AlB2N3 (Cmc21, No. 36), +3% equibiaxial strain in (001), other strain components zero | r2SCAN | energy relative to the unstrained cell: 30.27 meV/atom | mean in-plane stress, positive in tension: 21.47 GPa
Ga4PAs2Sb (I-4, No. 82) | r2SCAN (remark: without LO-TO splitting) | top optical phonon: 338 cm⁻¹
Si2S3O (C2, No. 5) | HSE06 | lowest optical phonon at the zone centre (negative if imaginary): 102.2 cm⁻¹
Ba-Ni-Zn-Al compound BaNiZnAl2 (I4mm, No. 107) | PBEsol | elastic constant C33: 67.11 GPa | elastic constant C44: 38.09 GPa | Poisson's ratio (Hill average): 0.338 | longitudinal speed of sound in a polycrystal: 4.019 km/s | transverse speed of sound in a polycrystal: 1.989 km/s | elastic Debye temperature: 244.0 K
Al2BAs3 (Imm2, No. 44), +0.5% biaxial strain parallel to (100) | PBEsol+D3 | theoretical band gap: 0.6 eV
KGaSbH (R3m) | MACE-MPA-0+D3(BJ) (machine-learned potential) | volume: 24 Å³ per atom
Mg2Hg4Se3S3 (P1) | r²SCAN+D3(BJ) (remark: doubtful: it includes the strain energy of another functional's geometry) | energy of mixing from MgHg2S3 and MgHg2Se3 in the Cmc21 structure: -6.747 meV/atom
Cu-Ag-Al compound Cu2Ag2Al (I4/mmm, No. 139) | PBEsol | theoretical band gap: 0.0 eV
Li2SrSnSe4 (I-42m) | r²SCAN+D3(BJ)-ATM | mean electronic relative permittivity: 5.395 | long-wavelength refractive index (mean over directions): 2.323 | birefringence (extraordinary less ordinary index): -0.051
PbSnTe2 (lead tin telluride) (R3m, No. 160), uniaxial [1-100] strain of -1.2% | HISS (remark: without LO-TO splitting) | top optical phonon: 147 cm⁻¹ [measured: unstrained Pb0.5Sn0.5Te (alloy, cubic rocksalt, Fm-3m): highest zone-centre phonon 41.13 cm⁻¹ (300 K, inelastic neutron scattering)]
Zn4Ag4Ge (zinc silver germanide) (I4/mmm, No. 139) | PBEsol (remark: without LO-TO splitting) | top optical phonon: 169 cm⁻¹
rutile stannic oxide, +2% biaxial strain parallel to (100) | HSE06 (remark: without LO-TO splitting) | top optical phonon: 759 cm⁻¹ [measured: unstrained SnO2 (rutile (cassiterite), P42/mnm): highest zone-centre phonon 773 cm⁻¹ (Raman)]
Ba2GeSiN4 (I-4) | HSE06 | theoretical band gap: 3.6 eV
Ba-Sr-Ga compound BaSr2Ga (P4/mmm, No. 123) | MACE-MPA-0 (machine-learned potential) | bulk modulus: 19 GPa
Cs2MgTiTe4 (cesium magnesium titanium telluride) (I-42m, No. 121) | PET-OMat-S (machine-learned potential) | elastic constant C44: 5.07 GPa | Poisson's ratio (Hill average): 0.291 | longitudinal speed of sound in a polycrystal: 2.366 km/s | transverse speed of sound in a polycrystal: 1.284 km/s | elastic Debye temperature: 124.4 K
CsAuClF2 (C2/m) | PET-MAD-S 1.6 (machine-learned potential) | shear modulus (Hill average): 4.33 GPa | Young's modulus (Hill average): 11.64 GPa | Poisson's ratio (Hill average): 0.343 | longitudinal speed of sound in a polycrystal: 1.910 km/s | transverse speed of sound in a polycrystal: 0.934 km/s | elastic Debye temperature: 104.2 K
FeIr4Ge3 (iron iridium germanide) (P4/mmm, No. 123) | PBEsol | energy of formation: 0.0 eV per atom
LiAg2AlF6 (lithium silver aluminum fluoride) (Fm-3m, No. 225) | PBEsol | energy of formation: -2.4 eV per atom
Se (selenium) (C2/m, No. 12) | DD-PBE0 | theoretical band gap: 1.1 eV [measured: Se (hexagonal selenium, P3121): band gap 1.8 eV (quoted experimental value)]
NaLiO (sodium lithium oxide) (F-43m, No. 216) | PBEsol | lowest optical phonon at the zone centre (negative if imaginary): 292.6 cm⁻¹
LiHfNO (Pmmn, No. 59) | G0W0+BSE | refractive index at 589 nm with excitons: 2.417
Mg3Ga2O6 (magnesium gallium oxide) (R3m, No. 160) | TASK | theoretical band gap: 4.4 eV
MgHfPd2 (Fm-3m), +2% biaxial strain in the (111) plane | HSE06 | density of states within about 0.2 eV of the Fermi level: 0.454 states/eV per atom | mean Fermi velocity: 7.539 10⁵ m/s | energy relative to the unstrained cell: 7.732 meV/atom | mean in-plane stress, positive in tension: 3.656 GPa
PbSeS (Ima2, No. 46) | TPSS (remark: doubtful: the cell and its end members may not have kept one structure) | energy of mixing from PbSe2 and PbS2 in the I4/mcm structure: 14.54 meV/atom